Calculated properties

GeSi2N4 (space group Cc) (under biaxial strain of -3% in the (001) plane, other dimensions fixed) was studied in DFT-PBEsol (remark: doubtful), where its direction-averaged hole mass m_h (harmonic mean) equals 1.253 mₑ. Hg2STe (space group P-4m2) (with the lattice vectors of Cd2STe) was studied in PET-OMat-S (machine-learned potential), where its G_H equals 10.08 GPa, its isotropic Young's modulus in the Voigt–Reuss–Hill (VRH) scheme equals 28.14 GPa, its elastic stiffness constant C11 equals 69.13 GPa, its elastic stiffness constant C12 equals 26.46 GPa, its elastic stiffness constant C13 equals 40.60 GPa and its elastic stiffness constant C33 equals 53.27 GPa. Within DFT (LDA), GaAlN2 (space group P3m1) (biaxially strained by -2.4% in the (0001) plane) is found to have a V/N of 10 A^3/atom. Within SevenNet-l3i5+D3(BJ) (machine-learned potential), Cs4SnPI3 (space group P-6m2) is found to have a V/N of 54 A^3/atom. MgPbGe2N4 (space group Cm) was studied in rev-vdW-DF2, where its electron effective mass equals 0.56 mₑ. CrTiCN (space group Cm) (+3.6% uniaxial strain along [010], other dimensions held) was studied in LAK, where its magnetic moment equals 0.0 μ_B/atom. In experiments on LaAlO3 (R-3c), the band gap is 5.6 eV (single crystal, optical measurement). Within DFT-r2SCAN, cubic lanthanum aluminium oxide (space group Pm-3m) is found to have a theoretical minimum direct energy gap of 4.150 eV. Within DFT (LDA), ScHf2Nb (space group Pmm2) is found to have a D(E) averaged from about 0.2 eV below to about 0.2 eV above E_F of 0.975 states/eV per atom and a mean Fermi velocity ⟨v_F⟩ of 2.859 10⁵ m/s. Measurements on unstrained SiC (3C, F-43m) find a smallest direct gap of 6.0 eV (298 K). Within GW (G0W0 from PBE), 4H-carborundum (sheared by +1.2% between the [11-20] and [1-100] axes) is found to have a theoretical minimum direct energy gap of 4.239 eV. MgZn3O4 (space group Cm) was studied in DFT-PBE, where its electron effective mass equals 0.20 mₑ. Experiment gives NbSi2 (hexagonal, P6222) a density of 5.45 g/cm³. Within DFT-PBEsol, C11b niobium disilicide is found to have a theoretical density of 5.692 g/cm³, a mean nearest-neighbour (NN) spacing of 2.671 angstrom, an a-axis lattice constant of 3.257 angstrom, a unit cell dimension c of 8.202 angstrom and an average Si-site bond length (10 nearest neighbors) of 2.688 angstrom. A sheet of HfSnS4 was studied in DFT-PBEsol, where its mean in-plane stiffness (2D Young's modulus) equals 64.44 N/m. When ZnSiO3 (C2/c) is measured, the volume is 11.05 Å³/atom (diffraction). ZnSiO3 (zinc metasilicate) (space group C2/m) was studied in DFT-PBE, where its V/N equals 10 A^3/atom. Within DFT-PBEsol, Fe3Ag (space group Pm-3m) is found to have a D(E) averaged from about 0.2 eV below to about 0.2 eV above E_F of 0.992 states/eV per atom, a spin polarization ratio near the Fermi energy of -63.30 %, a G_H of 62.34 GPa, an isotropic Young's modulus in the Voigt–Reuss–Hill (VRH) scheme of 167.6 GPa, an elastic stiffness constant C11 of 214.2 GPa and an elastic stiffness constant C12 of 162.1 GPa. Within DFT (LDA), B6AsSb5 (space group P3m1) is found to have an electron effective mass of 0.31 mₑ. Within DFT-PBEsol, In4GaAs2P3 (space group I-4m2) is found to have a direction-averaged hole mass m_h (harmonic mean) of 0.067 mₑ. Bi4Te2Se (space group R-3m) was studied in PET-OMAD-S+D3(BJ) (machine-learned potential), where its K_0 equals 46 GPa. Experimentally, ZnO (P63mc) has a shear modulus of 45.6 GPa (polycrystal, 298 K) and a Young's modulus of 123 GPa. Within DFT (LDA), ZnO (space group F-43m) is found to have a G_H of 42.36 GPa, an isotropic Young's modulus in the Voigt–Reuss–Hill (VRH) scheme of 117.0 GPa, an elastic stiffness constant C11 of 190.2 GPa, an elastic stiffness constant C12 of 149.3 GPa and an elastic stiffness constant C44 of 68.60 GPa. As measured, unstrained Fe0.25Ni0.75 (Pm-3m) has a saturation moment per atom of 1.22 μB (single crystal, 300 K, atomically ordered, volume magnetization). L12 FeNi3 (space group Pm-3m) (+1% uniaxial strain along [111]) was studied in DFT-PBEsol, where its magnetic moment equals 1.2 μ_B/atom. Within DFT-PBEsol, SnSiO4 (space group Cmmm) is found to have a V/N of 10 A^3/atom. MgCr4S8 (space group R3m) (+3% uniaxial strain along [11-20]) was studied in DFT-PBE, where its a-axis lattice constant equals 6.911 angstrom, its unit cell dimension c equals 17.17 angstrom, its theoretical density equals 3.369 g/cm³, its mean nearest-neighbour (NN) spacing equals 2.380 angstrom, its smallest first-neighbour distance of magnesium equals 2.503 angstrom and its longest Mg–neighbour distance in the first coordination sphere equals 2.582 angstrom. BaPbTi2O6 (space group I4mm) was studied in DFT-PBE (remark: without LO-TO splitting), where its highest Γ-point phonon frequency equals 786 cm-1. As measured, unstrained ScNbO4 (monoclinic wolframite-type, P2/c) has a band gap of 4.8 eV (powder, UV-vis diffuse reflectance). Within DFT-HSE06, ScNbO4 (space group Cmmm) (+1.5% uniaxial strain along [100]) is found to have a theoretical minimum direct energy gap of 3.521 eV. Within HSE06@PBE, HfSSe (space group P3m1) (+1.5% uniaxial strain along [1-100]) is found to have a theoretical minimum direct energy gap of 2.432 eV.